First-principles data

Within GGA-PBEsol, orthorhombic ordered Na0.5Li0.5CrF4 in Immm ((100)-plane biaxial strain: +0.8%) is found to have a lattice parameter a of 6.038 angstrom, a unit cell dimension b of 6.615 angstrom, a lattice parameter c of 7.206 angstrom, a density ρ of 3.299 g cm⁻³, a mean distance to the closest neighbouring atom of 1.933 angstrom and a shortest Cr–neighbor distance in the first coordination shell of 1.872 angstrom.
trigonal Li3MnZn2Ge2 in P-3m1 was studied in GGA-PBE, where its lattice parameter a equals 4.297 angstrom and its lattice parameter c equals 16.13 angstrom.
Within GGA-PBE, FeSi-type RuSi is found to have a lattice parameter a of 4.736 angstrom, a density ρ of 8.077 g cm⁻³ and a mean distance to the closest neighbouring atom of 2.392 angstrom. When it is measured, a = 4.73 Å (FeSi type (B20)) and the density is 8.3 g/cm³ (cubic, T^4).
Within GGA-PBE, monoclinic ZrSi2N4 in Pm (-2% uniaxial strain parallel to [100]) is found to have a lattice parameter a of 7.699 angstrom, a unit cell dimension b of 3.092 angstrom, a lattice parameter c of 7.890 angstrom, a density ρ of 3.925 g cm⁻³, a mean distance to the closest neighbouring atom of 1.798 angstrom and a shortest Si–neighbor distance in the first coordination shell of 1.712 angstrom.
Within PBE+D3(BJ), trigonal ordered PtS0.5Se1.5 in P3m1 is found to have a lattice parameter a of 3.724 angstrom, a lattice parameter c of 9.545 angstrom, a density ρ of 9.547 g cm⁻³ and a mean distance to the closest neighbouring atom of 2.489 angstrom.
Within GGA-PBEsol, orthorhombic MoFeNi2P2 in Amm2 ((001)-plane biaxial strain: +1%) is found to have a lattice parameter a of 7.311 angstrom, a unit cell dimension b of 10.01 angstrom, a lattice parameter c of 5.662 angstrom, a density ρ of 7.963 g cm⁻³, a mean distance to the closest neighbouring atom of 2.245 angstrom and a shortest Fe–neighbor distance in the first coordination shell of 2.257 angstrom.
Within GGA-PBEsol, cubic Fe3AlH in Pm-3m (non-spin-polarized) is found to have a lattice parameter a of 3.563 angstrom, a density ρ of 7.176 g cm⁻³ and a mean distance to the closest neighbouring atom of 1.929 angstrom.
Within r²SCAN, orthorhombic ordered Ta0.6Nb0.4N in Amm2 ((001)-plane biaxial strain: +1%) is found to have a lattice parameter a of 2.910 angstrom, a unit cell dimension b of 2.972 angstrom, a lattice parameter c of 25.36 angstrom, a density ρ of 12.09 g cm⁻³, a mean distance to the closest neighbouring atom of 2.228 angstrom and a shortest Nb–neighbor distance in the first coordination shell of 2.251 angstrom.
trigonal ordered ScIn0.5Ga0.5O3 in P-3m1 was studied in GGA-PBE, where its lattice parameter a equals 3.393 angstrom, its lattice parameter c equals 12.56 angstrom, its density ρ equals 4.910 g cm⁻³ and its mean distance to the closest neighbouring atom equals 2.081 angstrom.
trigonal PbSiCl6 in P312 was studied in PBE+D3(BJ), where its lattice parameter a equals 6.788 angstrom, its lattice parameter c equals 5.968 angstrom, its density ρ equals 3.124 g cm⁻³, its mean distance to the closest neighbouring atom equals 2.319 angstrom, its shortest Pb–neighbor distance in the first coordination shell equals 2.884 angstrom and its longest Pb bond length in the first coordination shell equals 2.884 angstrom.
rhombohedral PbSc2TiO6 in R32 was studied in r²SCAN, where its lattice parameter a equals 5.584 angstrom, its lattice parameter c equals 14.24 angstrom, its density ρ equals 5.713 g cm⁻³, its mean distance to the closest neighbouring atom equals 1.975 angstrom, its shortest O–neighbor distance in the first coordination shell equals 1.831 angstrom and its longest O bond length in the first coordination shell equals 2.009 angstrom.
Within PBE+D3(BJ), trigonal Te ((0001)-plane biaxial strain: +1.5%) is found to have a lattice parameter a of 4.380 angstrom, a lattice parameter c of 5.899 angstrom, a density ρ of 6.487 g cm⁻³, a mean distance to the closest neighbouring atom of 2.909 angstrom, a shortest Te–neighbor distance in the first coordination shell of 2.909 angstrom and a longest Te bond length in the first coordination shell of 2.909 angstrom. When unstrained Te (A8, P3121) is measured, a = 4.46, c = 5.93 Å. When unstrained Te (hexagonal A8, P3121) is measured, the density is 6.235 g/cm³ (X-ray).
A sheet of ZrSnS4 was studied in GGA-PBEsol, where its lattice parameter a equals 3.627 angstrom, its unit cell dimension b equals 6.369 angstrom, its mean distance to the closest neighbouring atom equals 2.545 angstrom and its vertical height h between the lowest and highest atoms equals 2.930 angstrom.
hexagonal Pt2Si in P-62m was studied in r²SCAN, where its lattice parameter a equals 6.479 angstrom, its lattice parameter c equals 3.615 angstrom, its density ρ equals 15.86 g cm⁻³, its mean distance to the closest neighbouring atom equals 2.412 angstrom, its shortest Pt–neighbor distance in the first coordination shell equals 2.366 angstrom and its longest Pt bond length in the first coordination shell equals 2.861 angstrom. In experiments on Pt2Si (P-62m), a = 6.43 Å (hP9) and the density is 16.271 g/cm³ (β, Fe2P type, X-ray density).
Within rev-vdW-DF2, rhombohedral Mn2PBr in R3m (3 GPa) is found to have a lattice parameter a of 3.411 angstrom, a lattice parameter c of 21.34 angstrom, a density ρ of 5.114 g cm⁻³, a mean distance to the closest neighbouring atom of 2.357 angstrom, a shortest P–neighbor distance in the first coordination shell of 2.186 angstrom and a longest P bond length in the first coordination shell of 2.186 angstrom.
Within PBE+D3(BJ), PdTeSe in P3m1 (+3% biaxial strain in the (0001) plane) is found to have a lattice parameter a of 4.023 angstrom, a lattice parameter c of 4.695 angstrom, a density ρ of 7.900 g cm⁻³, a mean distance to the closest neighbouring atom of 2.636 angstrom, a shortest Pd–neighbor distance in the first coordination shell of 2.612 angstrom and a longest Pd bond length in the first coordination shell of 2.683 angstrom.
Within GGA-PBEsol, beta′-AgZn is found to have a lattice parameter a of 3.119 angstrom, a density ρ of 9.478 g cm⁻³, a mean distance to the closest neighbouring atom of 2.701 angstrom and a closest interatomic contact involving silver of 2.701 angstrom. Measurements on it find a = 3.162 Å (CsCl type (B2)).
Within GGA-PBEsol, hexagonal Mg4Ga2O7 in P63/mmc is found to have a lattice parameter a of 3.231 angstrom, a lattice parameter c of 32.33 angstrom, a density ρ of 3.962 g cm⁻³, a mean distance to the closest neighbouring atom of 1.959 angstrom, a shortest Ga–neighbor distance in the first coordination shell of 1.865 angstrom and a longest Ga bond length in the first coordination shell of 2.093 angstrom.
Within GGA-PBE, monoclinic WTi3O8 in C2/m ((010)-plane biaxial strain: +0.75%) is found to have a lattice parameter a of 9.511 angstrom, a unit cell dimension b of 5.892 angstrom, a lattice parameter c of 4.743 angstrom, a density ρ of 5.691 g cm⁻³, a mean distance to the closest neighbouring atom of 1.976 angstrom and a shortest Ti–neighbor distance in the first coordination shell of 1.965 angstrom.
Al2S3 in R-3c was studied in GGA-PBEsol, where its lattice parameter a equals 6.030 angstrom, its lattice parameter c equals 16.32 angstrom, its density ρ equals 2.911 g cm⁻³ and its mean distance to the closest neighbouring atom equals 2.373 angstrom. Experiment gives it a density of 2.36 g/cm³ (γ).
tetragonal HfSnSi2O8 in I-4m2 was studied in GGA-PBEsol, where its lattice parameter a equals 6.562 angstrom, its lattice parameter c equals 6.025 angstrom, its density ρ equals 6.163 g cm⁻³, its mean distance to the closest neighbouring atom equals 1.721 angstrom, its shortest Sn–neighbor distance in the first coordination shell equals 2.107 angstrom and its longest Sn bond length in the first coordination shell equals 2.269 angstrom.
Within GGA-PBE, orthorhombic InSb in Pmmn (-1% uniaxial strain parallel to [010]) is found to have a lattice parameter a of 5.602 angstrom, a unit cell dimension b of 6.085 angstrom, a lattice parameter c of 3.299 angstrom, a density ρ of 6.987 g cm⁻³, a mean distance to the closest neighbouring atom of 3.043 angstrom and a shortest Sb–neighbor distance in the first coordination shell of 3.043 angstrom. Experiment gives unstrained InSb (phase not stated) a density of 5.79 g/cm³ (single crystal, 4 K).
monoclinic TiVCo2Si2 in P21/m ((001)-plane biaxial strain: +2%) was studied in DFT-LDA, where its lattice parameter a equals 6.041 angstrom, its unit cell dimension b equals 3.654 angstrom, its lattice parameter c equals 6.624 angstrom, its density ρ equals 6.197 g cm⁻³, its mean distance to the closest neighbouring atom equals 2.335 angstrom and its shortest Co–neighbor distance in the first coordination shell equals 2.232 angstrom.
Within GGA-PBEsol, rhombohedral ordered In0.125Ga0.5Al0.375Sb in R3m is found to have a lattice parameter a of 4.376 angstrom, a lattice parameter c of 85.64 angstrom, a density ρ of 5.081 g cm⁻³, a mean distance to the closest neighbouring atom of 2.664 angstrom, a shortest Sb–neighbor distance in the first coordination shell of 2.640 angstrom and a longest Sb bond length in the first coordination shell of 2.812 angstrom.
Within r²SCAN, tetragonal ordered BaZr0.5Ti0.5O3 in P4/mmm (+1.5% uniaxial strain parallel to [110]) is found to have a lattice parameter a of 4.144 angstrom, a lattice parameter c of 8.143 angstrom, a density ρ of 6.055 g cm⁻³, a mean distance to the closest neighbouring atom of 2.186 angstrom, a shortest Zr–neighbor distance in the first coordination shell of 2.072 angstrom and a longest Zr bond length in the first coordination shell of 2.133 angstrom.
Within r²SCAN+D3(BJ), trigonal ReSSe in P-3m1 ((0001)-plane biaxial strain: +2%) is found to have a lattice parameter a of 3.280 angstrom, a lattice parameter c of 12.31 angstrom, a density ρ of 8.608 g cm⁻³, a mean distance to the closest neighbouring atom of 2.428 angstrom, a shortest S–neighbor distance in the first coordination shell of 2.368 angstrom and a longest S bond length in the first coordination shell of 2.368 angstrom.
HfZrTi2N4 in F222 was studied in r²SCAN, where its lattice parameter a equals 6.251 angstrom, its unit cell dimension b equals 6.260 angstrom, its lattice parameter c equals 8.805 angstrom, its density ρ equals 8.126 g cm⁻³ and its mean distance to the closest neighbouring atom equals 2.183 angstrom.
In3Al3N4P2 in P3m1 (at 6 GPa) was studied in r²SCAN, where its lattice parameter a equals 3.463 angstrom, its lattice parameter c equals 17.64 angstrom, its density ρ equals 4.927 g cm⁻³, its mean distance to the closest neighbouring atom equals 2.083 angstrom, its shortest P–neighbor distance in the first coordination shell equals 2.234 angstrom and its longest P bond length in the first coordination shell equals 2.394 angstrom.
monoclinic ordered Ge0.9375Si0.0625 in Pm (-3% uniaxial strain parallel to [010]) was studied in GGA-PBEsol, where its lattice parameter a equals 6.973 angstrom, its unit cell dimension b equals 3.890 angstrom, its lattice parameter c equals 13.18 angstrom, its density ρ equals 5.191 g cm⁻³, its mean distance to the closest neighbouring atom equals 2.427 angstrom and its shortest Si–neighbor distance in the first coordination shell equals 2.403 angstrom.
monoclinic Ti8Al4CN3 in P2/m ((001)-plane biaxial strain: +1%) was studied in GGA-PBE, where its lattice parameter a equals 5.274 angstrom, its unit cell dimension b equals 3.045 angstrom, its lattice parameter c equals 13.58 angstrom, its density ρ equals 4.148 g cm⁻³, its mean distance to the closest neighbouring atom equals 2.284 angstrom and its shortest N–neighbor distance in the first coordination shell equals 2.095 angstrom.
Within GGA-PBEsol, a sheet of BN is found to have a lattice parameter a of 2.504 angstrom, a mean distance to the closest neighbouring atom of 1.445 angstrom and a vertical height h between the lowest and highest atoms of 0.000 angstrom.
polar orthorhombic ZrO2 ((001)-plane biaxial strain: -1%) was studied in GGA-PBEsol, where its lattice parameter a equals 5.206 angstrom, its unit cell dimension b equals 5.004 angstrom, its lattice parameter c equals 5.108 angstrom, its density ρ equals 6.151 g cm⁻³, its mean distance to the closest neighbouring atom equals 2.060 angstrom and its shortest Zr–neighbor distance in the first coordination shell equals 2.028 angstrom. Experiment gives ZrO2 (Pca21) a = 5.26, b = 5.068, c = 5.077 Å (diffraction, on the paper's own axes). Experiment gives unstrained ZrO2 (phase not stated) a density of 6.1 g/cm³ (ceramic, approximate value).